{"compound": "CuAu-I-type MnPd", "method": "PBEsol", "remark": "not the ground state", "density ρ [g cm⁻³]": 9.270, "average distance from each atom to its closest neighbor [angstrom]": 2.665, "unit-cell parameter a [angstrom]": 2.962, "lattice constant c [angstrom]": 3.296, "mean Mn-site bond distance (CN = 12) [angstrom]": 2.764, "measured": "a = 2.877, c = 3.585 Å (diffraction)"}
{"compound": "MnCo3Fe2Ni2", "space_group": "P-4m2", "method": "PBEsol", "remark": "not the ground state", "density ρ [g cm⁻³]": 9.019, "average distance from each atom to its closest neighbor [angstrom]": 2.455, "unit-cell parameter a [angstrom]": 3.475, "mean Fe-site bond distance (CN = 12) [angstrom]": 2.466}
{"compound": "CoNi2Rh3Al6 intermetallic", "space_group": "Pm", "method": "r2SCAN", "density ρ [g cm⁻³]": 7.145, "average distance from each atom to its closest neighbor [angstrom]": 2.503, "unit-cell parameter a [angstrom]": 6.593, "cell parameter along the b axis [angstrom]": 2.928, "lattice constant c [angstrom]": 8.278, "conventional-cell β [degrees]": 109.8}
{"compound": "HfMo2Se4Te2", "space_group": "Cm", "method": "r2SCAN+rVV10", "density ρ [g cm⁻³]": 7.340, "average distance from each atom to its closest neighbor [angstrom]": 2.597, "unit-cell parameter a [angstrom]": 13.73, "cell parameter along the b axis [angstrom]": 3.446, "lattice constant c [angstrom]": 10.51, "conventional-cell β [degrees]": 121.0}
{"compound": "Ge4SSe2Te", "space_group": "P4mm", "method": "PBEsol", "density ρ [g cm⁻³]": 5.624, "average distance from each atom to its closest neighbor [angstrom]": 2.612, "unit-cell parameter a [angstrom]": 3.972, "lattice constant c [angstrom]": 11.38, "average distance from the Ge site to the atoms in its nearest-neighbour shell [angstrom]": 2.806}
{"compound": "Sc6SiC", "space_group": "P2/m", "method": "r2SCAN", "density ρ [g cm⁻³]": 2.899, "average distance from each atom to its closest neighbor [angstrom]": 2.571, "unit-cell parameter a [angstrom]": 6.541, "cell parameter along the b axis [angstrom]": 3.263, "lattice constant c [angstrom]": 8.401, "conventional-cell β [degrees]": 98.24}
{"compound": "WTi2 intermetallic", "space_group": "P-1", "method": "r2SCAN", "density ρ [g cm⁻³]": 9.408, "average distance from each atom to its closest neighbor [angstrom]": 2.682, "unit-cell parameter a [angstrom]": 2.807, "cell parameter along the b axis [angstrom]": 5.348, "lattice constant c [angstrom]": 6.940, "mean Ti-site bond distance (CN = 8) [angstrom]": 2.801}
{"compound": "Rh3PtCu4 intermetallic", "space_group": "P2/m", "method": "r2SCAN", "density ρ [g cm⁻³]": 12.11, "average distance from each atom to its closest neighbor [angstrom]": 2.582, "unit-cell parameter a [angstrom]": 5.326, "cell parameter along the b axis [angstrom]": 2.682, "lattice constant c [angstrom]": 7.274, "conventional-cell β [degrees]": 90.24}
{"compound": "MnCo7", "space_group": "Fm-3m", "system": "+1% biaxial strain in the (110) plane", "method": "PBEsol", "density ρ [g cm⁻³]": 9.096, "average distance from each atom to its closest neighbor [angstrom]": 2.447, "shortest Mn nearest-neighbour distance [angstrom]": 2.447, "distance from Mn to its farthest first-shell neighbor [angstrom]": 2.483, "lattice strain Δd/d0 of the (110) planes [%]": -0.481}
{"compound": "Ca2CrO3Cl", "space_group": "P4/nmm", "method": "rVV10", "density ρ [g cm⁻³]": 3.545, "average distance from each atom to its closest neighbor [angstrom]": 2.173, "unit-cell parameter a [angstrom]": 3.868, "lattice constant c [angstrom]": 13.50, "mean Cl-site bond distance (CN = 9) [angstrom]": 3.059}
{"compound": "LuScTa2N4O2", "space_group": "Fmm2", "method": "r2SCAN", "density ρ [g cm⁻³]": 9.306, "average distance from each atom to its closest neighbor [angstrom]": 2.041, "unit-cell parameter a [angstrom]": 7.616, "cell parameter along the b axis [angstrom]": 7.690, "lattice constant c [angstrom]": 8.163, "mean Sc-site bond distance (CN = 8) [angstrom]": 2.562}
{"compound": "HfSc2Ga4 intermetallic", "space_group": "Immm", "method": "PBEsol", "density ρ [g cm⁻³]": 7.282, "average distance from each atom to its closest neighbor [angstrom]": 2.631, "unit-cell parameter a [angstrom]": 3.339, "cell parameter along the b axis [angstrom]": 4.138, "lattice constant c [angstrom]": 18.06, "mean Sc-site bond distance (CN = 7) [angstrom]": 2.823}